formula	space group	case	method	remark	result	measured
TiNb3Co8	P3m1	-	r²SCAN	doubtful	average DOS within approximately ±0.4 eV of the Fermi level 1.209 states/eV per atom; electron spin polarization in an energy window around EF -21.18 %; maximum spin magnetic moment on a single atom 1.782 μ_B	-
Hf5GaSb3	P6_3/mcm	Bi_Sb center, 1/12 substitution	HSE	-	energy of substitution 1.0 eV	-
ZrTiV2Si8	P1	neutral Si vacancy (next to 6 Si, 2 Ti, 2 V and 2 Zr), 36-atom cell	GGA-PBEsol	-	average DOS within approximately ±0.4 eV of the Fermi level 0.434 states/eV per atom	-
PtPd3	P-6m2	Ir_Pt center, 1/9 substitution	HSE	doubtful: it includes the strain energy of another functional's geometry	energy of substitution 0.5 eV	-
Ag2GeSiS4	Pmn21	-	GGA-PBEsol	doubtful	hole eff. mass (directional harmonic avg.) 0.468 mₑ	-
B2 NiAl	Pm-3m	-	r2SCAN+rVV10	-	volume 12 Å³ per atom	volume = 11.96 Å³/atom (diffraction)
CsK2Cu3Sb2	R-3m	K_Cs[0] center, 32-atom supercell, referenced to the pure elements	GGA-PBEsol	-	defect formation energy 0.2 eV	-
Ta3Al2C	P4132	Cd substituting for Al, 6.25% Cd	HSE	-	calculated energy of the lowest unoccupied state relative to the highest occupied state 0.000 eV	-
PbOsO3	I4_1/amd	Va_Os[0] center, 40-atom supercell, referenced to the pure elements	GGA-PBEsol	-	defect formation energy 2.3 eV	-
VGe2O6	C2/c	(001) facet, 7.8 Å slab	HSE	doubtful: the run may have ended in a false, metastable or unconverged electronic or spin state	WF 7.4 eV	-
YAl6	P4/nbm	La_Y center, 1/4 substitution	r²SCAN	-	average DOS within approximately ±0.4 eV of the Fermi level 0.262 states/eV per atom	-
LaPdGeN	P4/nmm	(100) facet, 3.9 Å slab	GGA-PBEsol	doubtful	average DOS within approximately ±0.2 eV of the Fermi level 0.370 states/eV per atom	-
ordered In0.4Ga0.4Al0.2As	I-4m2	(100) facet, 4.1 Å slab	GGA-PBEsol	-	ionization energy 5.2 eV	-
ordered In0.6Ga0.4N	R3m	-	GGA-PBEsol	-	heat of formation -0.2 eV per atom	-
Hf2Pt2AlSb	I-42d	-	r²SCAN	-	hole eff. mass (directional harmonic avg.) 0.524 mₑ; shear modulus (VRH average) 71.92 GPa; aggregate Young's modulus Y (VRH) 186.7 GPa; elastic stiffness constant C11 234.4 GPa; elastic stiffness constant C12 115.9 GPa; elastic stiffness constant C13 113.0 GPa	-
ordered Ba0.5Ca0.5RuO3	Pmn2_1	-	SevenNet-0 (machine-learned potential)	-	heat of formation -1.8 eV per atom	-
Ca2Pd6Sb	C2/m	(100) facet, 9.5 Å slab	HSE	-	calculated VBM–CBM gap 0.0 eV	-
In3AsS2	Immm	(100) surface, 7.9 Å film	r²SCAN	-	average DOS within approximately ±0.2 eV of the Fermi level 0.160 states/eV per atom	-
La2RuIr3	P63/mmc	-	GGA-PBEsol	-	B0 186 GPa	-
SrRhSn	P4/nmm	B_i[0] center, 24-atom simulation cell	LAK	-	average DOS within approximately ±0.4 eV of the Fermi level 0.712 states/eV per atom	-
Hf2Fe2IrRhIn2	P-4m2	-	TPSS	-	average DOS within approximately ±0.4 eV of the Fermi level 0.379 states/eV per atom	-
Zr3Ti3CoSe2	P-62m	Cl_Se center, x_Cl = 16.7%	r2SCAN+rVV10	-	average DOS within approximately ±0.4 eV of the Fermi level 0.728 states/eV per atom	-
TaPt2	Immm	-	GGA-PBEsol	-	shear sound speed (polycrystalline) 2.454 km s⁻¹; ΘD (elastic) 327.4 K	-
ordered Hf0.5Zr0.5STe	P2/m	2D slab, layer count 1	HSEsol	-	WF 5.1 eV	-
BiSeBr	P63mc	sheet, 1 layer	r2SCAN-L	doubtful	electron affinity χ 4.8 eV	-
Pd3NiGa4	R3	Zn_Ga center (next to 6 Ga, 1 Ni and 6 Pd), x_Zn = 12.5%	HSE	-	average DOS within approximately ±0.4 eV of the Fermi level 0.318 states/eV per atom	-
Ta2Nb	I4/mmm	-	BEEF-vdW	-	average DOS within approximately ±0.4 eV of the Fermi level 1.378 states/eV per atom	-
Cd3AlGa2Bi3Te3	Cm	-	r2SCAN+SOC	doubtful: it includes the strain energy of another functional's geometry	mixing energy relative to CdAlBiTe and CdGaBiTe in the R3m structure 1.478 meV atom⁻¹	-
GeSi3C3Sn	Amm2	B_C center (4-fold site), 1/12 substitution	r²SCAN	-	a 3.318 angstrom; b lattice parameter 6.921 angstrom; c-axis length 9.855 angstrom; avg. dopant–NN distance (2 neighbors) 1.945 angstrom; relative variation of the volume per atom 0.944 %	-
SrPbCuO3	C2/c	-	revTPSS	doubtful: it includes the strain energy of another functional's geometry	heat of formation -1.5 eV per atom	-
Fe4IrAl5	P4/mmm	(110) facet, 4.1 Å slab	GGA-PBEsol	-	calculated VBM–CBM gap 0.0 eV	-
ordered Si1.5Ge0.5C	Pmn2_1	(110) facet, 8.9 Å slab	GGA-PBEsol	-	WF 4.4 eV	-